When Co2 Cs1 P2 [I4/mmm] (+1.6% uniaxial strain along [001]) is calculated with r2SCAN, the mean transverse strain is -0.241 %.
In the lab, unstrained As2 Cd1 (I4122) shows a band gap of 0.99 eV (300 K, optical absorption). We ran r2SCAN on As2 Cd1 [I4122] (-3% biaxial strain in the (001) plane, other dimensions held) and found that its calculated band gap is 0.54 eV.
We ran r2SCAN on Si1 Ti1 Y1 [P4/nmm] and found that its density of states within about 0.2 eV of the Fermi level is 0.965 states/eV per atom, its Drude plasma energy (mean over directions) is 2.569 eV, its Drude plasma energy (in the basal plane) is 2.802 eV, its Drude plasma energy (along c) is 2.024 eV, its resistivity times mean free path, ρλ (mean over directions) is 18.65 10⁻¹⁶ Ω m² and its resistivity times mean free path, ρλ (in the basal plane) is 16.42 10⁻¹⁶ Ω m².
We ran r2SCAN on Zr2CO [R3m] (on the lattice of Ti2CO) and found that its resistivity times mean free path, ρλ (along c) is 33.63 10⁻¹⁶ Ω m².
When Cd2 Mg1 Te3 [Cmc21] (-0.75% uniaxial strain along [001]) is calculated with r2SCAN, the static dielectric constant is 9.2.
We ran LDA on Cd4 Hg2 S3 Se2 Te1 [C2] (at 4 GPa) (remark: doubtful: the gap is so narrow that the bands may be crossed or inverted) and found that its calculated smallest direct gap is 0.120 eV.
We ran BEEF-vdW on Ga2 Hf6 Ni1 [P-62m] and found that its formation energy is -0.37 eV/atom.
We ran rSCAN on Ba2 La1 O6 Ru1 [R-3] (remark: not the ground state) and found that its net magnetic moment is 0.30 μB/atom.
We ran PET-OMat-S+D3(BJ) (machine-learned potential) on Cl2 K1 [I4/mmm] and found that its volume is 31.0 Å³/atom.
We ran HSE06 on α-CdP2 (-2.4% biaxial strain in the (001) plane) and found that its lowest optical phonon at the zone centre (negative if imaginary) is 59.42 cm⁻¹.
When Ag2 Ga1 In1 O4 [P-3m1] is calculated with MACE-MPA-0+D3(BJ) (machine-learned potential), the volume is 13.6 Å³/atom.
As measured, Mo1 Rh2 (P63/mmc) has a band gap of 0 eV (ε, hexagonal, a metal, no gap). When Mo1 Rh2 [P63/mmc] is calculated with r2SCAN+rVV10, the calculated band gap is 0.00 eV.
When LiNO3 (R-3c) is measured, the density is 2.38 g/cm³ (298 K). We ran HSE06 on LiNO3 [R32] and found that its density is 2.233 g/cm³, its mean distance to the nearest neighbour is 1.438 Å, its lattice constant a is 4.675 Å, its lattice constant c is 8.125 Å and its mean distance from the Li site to its 6 nearest neighbours is 2.201 Å.
We ran PET-OMat-S (machine-learned potential) on ordered ZnSe0.5S0.5 [P-4m2] (1 + 1 superlattice) and found that its volume is 21.9 Å³/atom.
We ran HSE06 on Hf1 Mo1 N1 [P4/nmm] and found that its lowest optical phonon at the zone centre (negative if imaginary) is 125.7 cm⁻¹.
When 1T-Gd2CCl2 [P-3m1] is calculated with HSE06+D3(BJ) (remark: without LO-TO splitting), the highest zone-center phonon frequency is 525 cm-1.